{"compound": "CrHfN₂", "space_group": "R3̄m", "method": "DFT (r2SCAN)", "shear modulus [GPa]": 173, "Young's modulus [GPa]": 426}
{"compound": "Cs₆OI₂", "space_group": "Fm3̄m", "method": "DFT (r2SCAN)", "density [g/cm³]": 3.46, "energy above competing phases [meV/atom]": 131, "cohesive energy [eV/atom]": 2.12}
{"compound": "Cs₂MnO₃", "space_group": "Cmcm", "system": "element: Mn", "method": "PBEsol+U+V", "mean U by linear response [eV]": 6.99, "mean V to the ligands by linear response [eV]": 1.41, "d share of the valence-band top by PBEsol+U+V [%]": 13}
{"compound": "PON", "space_group": "Pca21", "method": "r2SCAN+D4", "net moment [μB per atom]": 0.00}
{"compound": "YCo2P2", "space_group": "I4/mmm", "method": "DFT (r2SCAN)", "largest atomic moment [μB]": 0.85, "magnetisation [T]": 0.00, "size of the spin polarisation at Fermi level [%]": 0.0, "lead of parallel spins over the best other order [meV per magnetic atom]": -1.1}
{"compound": "RaBe₂SeBr₄", "space_group": "P4̄2₁m", "method": "hybrid DFT (HSE06)", "theoretical band gap [eV]": 3.81}
{"compound": "KMg₄As₂P", "space_group": "R3̄m", "method": "r2SCAN+rVV10", "density [g/cm³]": 2.73, "energy above competing phases [meV/atom]": 40, "cohesive energy [eV/atom]": 3.01}
{"compound": "nickel(III) hydroxide", "space_group": "C2", "method": "r2SCAN+U+rVV10", "net moment [μB per atom]": 0.00}
{"compound": "Lu₄O₄SeS", "space_group": "P2/m", "method": "DFT (PBE)", "density [g/cm³]": 9.01, "energy above competing phases [meV/atom]": 5, "cohesive energy [eV/atom]": 6.54}
{"compound": "Li6Si2O7", "space_group": "P-421m", "method": "DFT (r2SCAN)", "energy of formation [eV per atom]": -2.61}
{"compound": "Cs2KAlSb2", "space_group": "Ibam", "method": "DFT (PBE)", "energy of formation [eV per atom]": -0.47}
{"compound": "Cr3AsN", "space_group": "I4/mcm", "method": "DFT (r2SCAN)", "net moment [μB per atom]": 0.21}
{"compound": "potassium hexachloromolybdate(IV)", "space_group": "I4/mmm", "method": "DFT (r2SCAN)", "net moment [μB per atom]": 0.00}
{"compound": "Cu3Au-type Pd₃Pb", "observed": "density 13.32 g/cm³ (zvyagintsevite)", "method": "DFT (r2SCAN)", "density [g/cm³]": 12.95, "energy above competing phases [meV/atom]": -64, "cohesive energy [eV/atom]": 4.10, "states at Fermi level [per eV per atom]": 0.17}
{"compound": "ZnMoTeO6", "space_group": "P21212", "observed": "density 5.412 g/cm³ (orthorhombic, from X-ray cell)", "method": "r2SCAN+D4", "density [g/cm³]": 5.47, "energy above competing phases [meV/atom]": 8}
{"compound": "LiCrCl₂F₂", "space_group": "P4̄2₁m", "method": "r2SCAN+U", "density [g/cm³]": 2.95, "energy above competing phases [meV/atom]": 111}
{"compound": "Gd₂Pt₁₁", "space_group": "P6/mmm", "method": "DFT (PBE)", "net moment [μB per atom]": 1.08}
{"compound": "Ir3Si", "space_group": "I4/mcm", "system": "compare: mixture", "observed": "formation enthalpy -36.7 kcal/mol (298 K)", "method": "DFT (PBE)", "volume in PBE [Å³ per atom]": 13.99, "formation energy in PBE [eV per atom]": -0.373}
{"compound": "LaHf2NbO8", "space_group": "P2", "system": "no spin", "method": "DFT (r2SCAN)", "density [g/cm³]": 7.63, "cohesive energy [eV/atom]": 7.36}
{"compound": "CaFeSiO4", "space_group": "Imma", "method": "r2SCAN+U", "theoretical band gap [eV]": 3.51}
{"compound": "Fe3O4", "space_group": "I41md", "observed": "Fe3O4 (Fd-3m): density 5.2 g/cm³ (293 K), cohesive energy 5 eV per atom (heat of atomization of crystalline solid)", "method": "DFT (r2SCAN)", "density [g/cm³]": 5.25, "energy above competing phases [meV/atom]": -32, "cohesive energy [eV/atom]": 5.26, "states at Fermi level [per eV per atom]": 0.12}
{"compound": "Li₃SbSe₃", "space_group": "P6₃", "method": "DFT (PBE)", "density [g/cm³]": 3.20, "energy above competing phases [meV/atom]": 45, "cohesive energy [eV/atom]": 3.06}
{"compound": "LiGaSn", "space_group": "P6₃mc", "method": "a learned potential, which relaxed it where DFT didn't", "volume, as a learned potential alone relaxes it [Å³ per atom]": 20.85, "formation energy, as a learned potential alone relaxes it [eV per atom]": -0.267, "energy above rivals, as a learned potential alone relaxes it [meV per atom]": 29}
{"compound": "silver bismuth telluride", "space_group": "R3̄m", "observed": "AgBiTe2 (P-3m1): volume 29.89 Å³/atom (diffraction)", "method": "HSEsol", "volume [Å³ per atom]": 28.3}
{"compound": "Mn₂NiBe₃", "space_group": "P6₃/mmc", "method": "DFT (PBE)", "density [g/cm³]": 5.61, "energy above competing phases [meV/atom]": 21, "cohesive energy [eV/atom]": 4.22, "states at Fermi level [per eV per atom]": 0.16}
{"compound": "Na₂Y₂SnTe₅", "space_group": "R3m", "method": "DFT (r2SCAN)", "energy of formation [eV per atom]": -1.31}
{"compound": "LaTh₂PS₄", "space_group": "Pna2₁", "method": "r2SCAN+rVV10", "energy of formation [eV per atom]": -2.21}
{"compound": "arsenic pentafluoride", "space_group": "P6₃/mmc", "method": "rev-vdW-DF2", "lattice energy [kJ/mol]": 32.6}
{"compound": "BaFe₂Te₃", "space_group": "Amm2", "method": "r2SCAN+rVV10", "net moment [μB per atom]": 0.00}
{"compound": "phosphorus pentoxide", "space_group": "Fdd2", "observed": "P2O5 (amorphous): shear modulus 12.1 GPa, Young's modulus 31.3 GPa (293 K)", "method": "r2SCAN+rVV10", "shear modulus [GPa]": 28, "Young's modulus [GPa]": 70}
{"compound": "Rh₂BiSb", "space_group": "Pmn2₁", "method": "DFT (r2SCAN)", "energy of formation [eV per atom]": -0.35}
{"compound": "Cs₃Hg₄F₁₂", "space_group": "P4/mmm", "method": "the learned potential PET-MAD, at its own relaxed structure and not DFT's", "volume, as a learned potential alone relaxes it [Å³ per atom]": 19.34, "formation energy, as a learned potential alone relaxes it [eV per atom]": -2.028, "energy above rivals, as a learned potential alone relaxes it [meV per atom]": 10}